First-principles data

1. Sc4InGaN2 (P-6m2), neutral N interstitial, 32-atom cell: BEEF-vdW electronic density of states near the Fermi level (within about 0.4 eV) 0.470 states/eV per atom
2. intermetallic BaAu<sub>2</sub>GaAl (I-4m2), (100)-oriented surface, 4.5 Å slab: WC calculated VBM–CBM gap 0.00 eV
3. indium tin oxide (In<sub>4</sub>Sn<sub>3</sub>O<sub>12</sub>) (P1): HISS calculated largest gap near E<sub>F</sub> 4.072 eV, calculated gap between the highest occupied and lowest unoccupied levels 4.072 eV; vs measured: In4Sn3O12 (alloy, R-3): optical gap 3.8 eV (film, UV absorption edge)
4. AgNCO (P2<sub>1</sub>/m): DFT (LDA) calculated largest gap near E<sub>F</sub> 1.798 eV, calculated gap between the highest occupied and lowest unoccupied levels 1.798 eV
5. intermetallic TaW<sub>4</sub> (I4/m), (100)-oriented surface, 7.1 Å slab: PET-OMat-S (machine-learned potential) surface formation energy 3.44 J/m²
6. tungsten titanium vanadium oxide (W<sub>2</sub>TiVO<sub>8</sub>) (Imm2): optB88-vdW electronic density of states near the Fermi level (within about 0.4 eV) 0.505 states/eV per atom
7. δ-FeAl<sub>3</sub>Si<sub>2</sub> (Pbcn), Zn-on-Fe substitution (Zn<sub>Fe</sub>), substitution level 1/4: r2SCAN+rVV10 electronic density of states near the Fermi level (within about 0.4 eV) 0.272 states/eV per atom
8. In<sub>7</sub>HgP<sub>4</sub>As<sub>4</sub> (P1), intermediate pair: r2SCAN+D3(BJ) (remark: doubtful: the cell, or its vacuum, may be too small for this result) energy of the pair relative to the two isolated defects 0.096 eV
9. intermetallic Ag<sub>5</sub>InSn (P4/mmm), Ga-on-Sn substitution (Ga<sub>Sn</sub>), substitution level 1/4: DFT-r2SCAN unit cell dimension a 4.157 Å, unit-cell edge length c 8.045 Å, mean dopant–neighbour distance over the 8 closest atoms 2.747 Å, volume change per atom -1.518 %
10. FeSeO4 (Pmn21): SevenNet-l3i5 (machine-learned potential) (remark: not the ground state) mean atomic volume 12.8 Å^3/atom
11. Ga<sub>4</sub>Al<sub>4</sub>TeSe<sub>3</sub>S<sub>4</sub> (P3m1): M06-SX (remark: doubtful: it includes the strain energy of another functional's geometry) alloy formation enthalpy from the P3m1 parent compounds GaAlTeS and GaAlSeS 1.550 meV/atom
12. intermetallic Sc<sub>3</sub>Fe<sub>8</sub>Ga (R3m), Pt-on-Fe substitution (Pt<sub>Fe</sub>) (site 2 of 4), 4.17% Pt substitution: HSE12 electronic density of states near the Fermi level (within about 0.4 eV) 0.323 states/eV per atom, spin polarisation near the Fermi level -23.32 %, net μ<sub>spin</sub> per cell 56.07 Bohr magnetons, maximum spin magnetic moment on a single atom 3.212 Bohr magnetons
13. Ca2RhPd (Fm-3m): OFR2 electronic density of states near the Fermi level (within about 0.4 eV) 0.415 states/eV per atom
14. 2H-SnS2 (P-3m1), Ni substituting for Sn, 1 in 9: rVV10 energy of substitution 0.95 eV
15. palladium silicide (P31m), Sn-on-Pd substitution (Sn<sub>Pd</sub>) (4-fold site), substitution level 1/18: DFT-r2SCAN electronic density of states near the Fermi level (within about 0.4 eV) 0.236 states/eV per atom
16. CaRhAsF (P4/nmm), (100)-oriented surface, 10.0 Å slab: HISS electronic density of states near the Fermi level (within about 0.2 eV) 0.159 states/eV per atom
17. intermetallic CoNiCu (P4mm): DFT-PBEsol wavenumber of the lowest-lying optical phonon at the Brillouin zone centre (negative if imaginary) 104.0 cm⁻¹
18. intermetallic V<sub>5</sub>Cr<sub>4</sub> (I4/mmm), (110)-oriented surface, 6.1 Å slab: mBEEF WF 4.82 eV
19. intermetallic Zr<sub>4</sub>MoIr<sub>3</sub> (I4/mmm): vdW-DF2 electronic density of states near the Fermi level (within about 0.4 eV) 0.528 states/eV per atom
20. strontium zinc germanide (Sr<sub>2</sub>Zn<sub>5</sub>Ge<sub>3</sub>) (Cmm2), Al-on-Zn substitution (Al<sub>Zn</sub>) (next to 1 Ge and 4 Zn), substitution level 1/15: optB86b-vdW electronic density of states near the Fermi level (within about 0.4 eV) 0.249 states/eV per atom
21. Pt4GaSn (P4/mmm), (101) surface, 10.2 Å film: DFT-r2SCAN ⟨d<sub>NN</sub>⟩ 2.521 Å, film thickness (nucleus to nucleus) 8.289 Å, separation of the closest pair of atoms 2.444 Å
22. intermetallic ZrFeGa<sub>5</sub> (P4/mmm), neutral Fe vacancy (V<sub>Fe</sub>), 28-atom simulation cell, with respect to the elemental phases: r2SCAN+rVV10 ΔE<sub>f</sub> 0.39 eV
23. intermetallic Hf<sub>2</sub>Ni<sub>2</sub>GaBi (Fdd2), Se-on-Bi substitution (Se<sub>Bi</sub>), substitution level 1/4: SCAN+rVV10 (remark: doubtful: it includes the strain energy of another functional's geometry) energy of substitution -0.22 eV
24. tantalum iron phosphide (Ta<sub>4</sub>FeP) (P4/mcc): PBEsol+DMFT largest lasting magnetic moment of any d shell in the paramagnetic regime 0.191 Bohr magnetons, maximum short-time (τ = 0) d-shell moment 1.732 Bohr magnetons
25. ZnCu2GeS3Te (Cm), neutral Zn vacancy (VZn), relative to the pure elements, supercell of 32 atoms: DFT-PBEsol ΔE<sub>f</sub> 1.46 eV
26. niobium iron arsenide (Nb<sub>6</sub>FeAs<sub>2</sub>) (P-62m): DFT-PBEsol electronic density of states near the Fermi level (within about 0.2 eV) 0.753 states/eV per atom, Voigt–Reuss–Hill shear modulus 86.59 GPa, aggregate Young's modulus Y (VRH) 227.7 GPa, single-crystal elastic constant C11 329.9 GPa, single-crystal elastic constant C12 155.7 GPa, single-crystal elastic constant C13 144.1 GPa
27. hafnium molybdenum carbide (Hf<sub>2</sub>Mo<sub>2</sub>C<sub>3</sub>) (C2/m): PET-MAD-S 1.6 (machine-learned potential) heat of formation -0.68 eV/atom
28. orthorhombic beryllium silicon nitride, In-on-Be substitution (In<sub>Be</sub>), substitution level 1/8: DFT-r2SCAN net μ<sub>spin</sub> per cell 1 Bohr magnetons, maximum spin magnetic moment on a single atom 0.101 Bohr magnetons
29. calcium rhodium nickel silicide (CaRhNiSi<sub>2</sub>) (I-4m2), neutral Rh on the Si site (Rh<sub>Si</sub>), 25-atom simulation cell: DFT-r2SCAN mean radial displacement of the defect's first coordination shell (positive outward) 0.062 Å, displacement d<sub>max</sub> of the most displaced host atom 0.079 Å
30. ordered Mg<sub>0.2</sub>Hg<sub>0.8</sub>Te (R3m), (010)-oriented surface, 4.6 Å slab: HISS valence band maximum below the vacuum level 5.82 eV
31. VB3 (C2/m), (001) surface, 16.5 Å film: BLYP WF 4.06 eV
32. intermetallic TiRh<sub>2</sub>Co (C2/m): PET-OMat-S (machine-learned potential) Voigt–Reuss–Hill shear modulus 107.2 GPa, aggregate Young's modulus Y (VRH) 270.8 GPa, single-crystal elastic constant C11 276.9 GPa, single-crystal elastic constant C12 124.2 GPa, single-crystal elastic constant C13 159.4 GPa, single-crystal elastic constant C33 282.4 GPa